First-principles data

Sc3CuAg2Se6 [P-31m]
functional: DFT-r2SCAN
V/N: 21 Å³/atom

cubic Hg2Zn2OF6 [Fd-3m, #227], neutral vacant fluorine site, 44-atom supercell, referenced to the pure elements
functional: DFT-PBEsol
E_form: 3.0 eV

tetragonal Ta4Mn5Al [P4/mmm, #123], neutral vacant aluminum site, 40-atom simulation cell
functional: DFT-r2SCAN
remark: doubtful
total spin magnetic moment of the cell: 18.31 Bohr magnetons

orthorhombic Zr3AlN [Cmcm, #63], tungsten on the zirconium site (15-fold site), on 1 of 18 sublattice sites
functional: DFT-HSE06
near-Fermi-level density of states (DOS, window half-width ≈ 0.4 eV): 0.375 states/eV per atom

tetragonal Cu3NiAl4 [P4/mmm, #123]
functional: DFT-PBEsol
compression modulus: 143 GPa

orthorhombic NiAg8In5 [Amm2, #38]
functional: DFT-PBEsol
near-Fermi-level density of states (DOS, window half-width ≈ 0.4 eV): 0.333 states/eV per atom
modulus of rigidity (Hill average): 25.15 GPa
Young's modulus (Voigt–Reuss–Hill average): 69.49 GPa
polycrystalline Poisson's ratio ν (Hill average): 0.381

cubic Ti6PdIn [Pm-3, #200]
functional: DFT (LDA)
near-Fermi-level density of states (DOS, window half-width ≈ 0.4 eV): 1.326 states/eV per atom

trigonal Ag2Cu3Al2 [P3m1, #156], indium on the aluminum site (site 3 of 4), x_In = 25%
functional: DFT-r2SCAN
near-Fermi-level density of states (DOS, window half-width ≈ 0.4 eV): 0.229 states/eV per atom

tetragonal Ga2SiS [I-42d, #122]
functional: DFT-PBEsol
remark: doubtful
hole effective mass (harmonic mean over directions): 0.415 m_e

monoclinic Ga6NAs4Sb [Cm, #8], neutral vacant gallium site (site 3 of 6), 36-atom supercell, referenced to the pure elements
functional: r2SCAN+SOC
remark: doubtful: it includes the strain energy of another functional's geometry
E_form: 1.8 eV

hexagonal V3S4 [P63/m, #176], bromine on the sulfur site (4-fold site), on 1 of 16 sublattice sites
functional: DFT-PBEsol
ΔE_sub: 0.8 eV

tetragonal Ca4SnP [P4/mmm, #123]
functional: DFT-r2SCAN
V/N: 31 Å³/atom

HfZrAg [I4mm]
functional: TM
near-Fermi-level density of states (DOS, window half-width ≈ 0.4 eV): 0.581 states/eV per atom

tetragonal Ir4RhAl5 [P4/mmm, #123]
functional: DFT (LDA)
remark: doubtful: it includes the strain energy of another functional's geometry
ΔE_f: -1.0 eV atom⁻¹

monoclinic Ti4CoPt3Si4 [Pm, #6], neutral antisite titanium on the platinum sublattice (site 3 of 3), 24-atom supercell, referenced to the pure elements
functional: DFT-r2SCAN
E_form: 1.5 eV

orthorhombic W2SSe3 [Imm2, #44], neutral native tungsten interstitial, 24-atom supercell, referenced to the pure elements
functional: vdW-DF
remark: doubtful: it includes the strain energy of another functional's geometry
E_form: 5.6 eV

Zr3Pt3ZnAl2, (010) film, ~12 Å thick ({10-10} of the parent hexagonal lattice)
functional: DFT-r2SCAN
work function Φ: 4.0 eV

tetragonal AgAlSiS4 [I-4, #82], gallium on the aluminum site, on 1 of 5 sublattice sites
functional: DFT-r2SCAN
lattice parameter along the a axis: 5.721 Å
c: 9.430 Å
mean dopant-site bond length (CN = 4): 2.291 Å
volumetric strain based on volume per atom: 0.041 %

orthorhombic BaH4O3 [Pmc21, #26], neutral native oxygen interstitial, 32-atom supercell, referenced to the pure elements
functional: r2SCAN+rVV10
remark: doubtful: it includes the strain energy of another functional's geometry
E_form: 0.8 eV

hexagonal ZrSSe [P63mc, #186], neutral interstitial oxygen, 24-atom simulation cell
functional: HSE06+D3(BJ)
calculated width of the largest electronic gap close to E_F: 1.454 eV
calculated HOMO-LUMO energy gap ΔE_HL: 1.454 eV
experiment: undoped ZrSSe (alloy, P-3m1): band gap = 1.32 eV (optical absorption)

tetragonal La5GaTe8 [I-4, #82], neutral vacant lanthanum site (site 1 of 2), 28-atom simulation cell
functional: r2SCAN-L
calculated width of the largest electronic gap close to E_F: 0.739 eV
calculated HOMO-LUMO energy gap ΔE_HL: 0.000 eV

Cr6IrRh [Pm-3]
functional: PBEsol+DMFT
largest long-lived d-shell local moment in the paramagnetic state: 0.480 Bohr magnetons
largest instantaneous d-shell magnetic moment: 2.079 Bohr magnetons
m*/m_band: 1.464

monoclinic Sn3GeO5 [P21, #4], neutral vacant tin site (site 3 of 3), 36-atom supercell, referenced to the pure elements
functional: DFT-r2SCAN
E_form: 2.1 eV

Cs2Tl2Te2S [P-1]
functional: DFT-r2SCAN
calculated bandgap energy: 0.0 eV